Simulation summary

compound & symmetry & functional & volume [A^3/atom] & expt. \\
\hline
CaMnNiP2 & I-4m2 & PBEsol & 14.2 & - \\
W5Ir4Ni & P4/mmm & PET-OMat-S (machine-learned potential) & 14.8 & - \\
chalcopyrite AgInSe2 & - & PET-MAD-S 1.6+D3(BJ) (machine-learned potential) & 27.5 & volume 27.27 Å³/atom (diffraction) \\
SnSe3 & P21/m & PET-MAD-S 1.6 (machine-learned potential) & 28.2 & - \\
La3SiC2O9F3 & Amm2 & PBEsol & 12.8 & - \\
MgZn3In4As4Se4 & R3m & PBEsol & 26.0 & - \\
AuNi3Sn3 & Cm & r2SCAN & 17.2 & - \\
LaPdSi & P63/mmc & PBEsol & 21.8 & - \\